{"formula": "Ba4Li3AgP4", "sg": "Imm2", "xc": "r²SCAN", "hole conductivity effective mass (directional harmonic mean) [mₑ]": 0.350, "highest zone-center phonon frequency of the computed cell [cm-1]": 365.6, "E_mix (ref. BaAgP and BaLiP, both P63/mmc) [meV per atom]": -0.163}
{"formula": "AlBP2", "sg": "P-4m2", "case": "at 4 gigapascals", "xc": "LDA", "calculated Eg [eV]": 0.36}
{"formula": "K2AgCuTe2", "sg": "P-6m2", "xc": "r²SCAN", "ΔHf [eV per atom]": -0.71}
{"formula": "YBiO2I2", "sg": "P4mm", "case": "+3% equibiaxial strain in (001), other strain components zero", "xc": "r2SCAN+D3(BJ)", "calculated Eg [eV]": 2.04}
{"formula": "CaHfTiPt2", "sg": "I-4m2", "xc": "r²SCAN", "electrical resistivity at 300 K [μΩ·cm]": 24.4}
{"formula": "In3AlP4", "sg": "Amm2", "xc": "r²SCAN", "calculated Eg [eV]": 1.55, "experiment": "In3AlP4 (alloy, P63mc): band gap = 2.05 eV (nanostructure, 300 K, cathodoluminescence)"}
{"formula": "CaRu2GeP", "sg": "I4mm", "xc": "r²SCAN", "atomic volume [Å³/atom]": 16.9}
{"formula": "RbScTe2", "sg": "P6_3/mmc", "case": "under biaxial strain of +1.6% in the (0001) plane", "xc": "r²SCAN", "strain energy [meV per atom]": 3.510, "direction-averaged in-plane stress σip (positive for tension) [GPa]": 1.003}
{"formula": "Al3B2As5", "sg": "R3m", "xc": "PET-MAD-S 1.6 (machine-learned potential)", "ΔHf [eV per atom]": -0.18}
{"formula": "TaPt2", "sg": "Immm", "xc": "r²SCAN", "longest Ta bond length in the first coordination shell [Å]": 2.872}
{"formula": "Pt3Hg2", "sg": "P-3m1", "xc": "HISS", "atomic volume [Å³/atom]": 17.0}
{"formula": "SrTiF5", "sg": "C2/c", "case": "at 6 gigapascals", "xc": "optPBE-vdW", "net spin moment [Bohr magnetons per atom]": 0.14}